{"formula": "ScIrAu2", "sg": "P4/mmm", "xc": "SG4", "DOS within ~0.4 eV of EF [states/eV per atom]": 0.198}
{"formula": "tetragonal Ta3B2", "sg": "No. 127", "case": "(101)-oriented surface, 5.8 Å film", "xc": "HSE12s", "E_vac − EF [eV]": 3.8}
{"formula": "ZrCrGe", "sg": "P-62m", "xc": "PBEsol", "magnetic moment per atom [Bohr magnetons per atom]": 0.5}
{"formula": "rhombohedral Ni", "sg": "No. 166", "xc": "r2SCAN", "volume per atom [Å3/atom]": 11, "lab value": "Ni (Fm-3m): volume = 10.94 Å³/atom (293 K, diffraction)"}
{"formula": "tetragonal CaAgCuSi2", "sg": "No. 119", "case": "(100)-oriented surface, 4.1 Å film", "xc": "HSE06", "remark": "doubtful: it includes the strain energy of another functional's geometry", "surface energy γ [J m-2]": 1.1}
{"formula": "orthorhombic Ti6NbBi", "sg": "No. 38", "case": "Ag on the Bi site, 1 in 4", "xc": "r2SCAN+SOC", "DOS within ~0.4 eV of EF [states/eV per atom]": 1.187}
{"formula": "trigonal LiSrCuF6", "sg": "No. 149", "case": "neutral F monovacancy, 27-atom cell", "xc": "r2SCAN+rVV10", "total magnetization of the cell [μ_B]": 5, "maximum local spin moment [μ_B]": 1.240}
{"formula": "monoclinic SbTe5", "sg": "No. 10", "case": "Sn on the Sb site, 1 in 4", "xc": "HSE06", "DOS within ~0.4 eV of EF [states/eV per atom]": 0.350}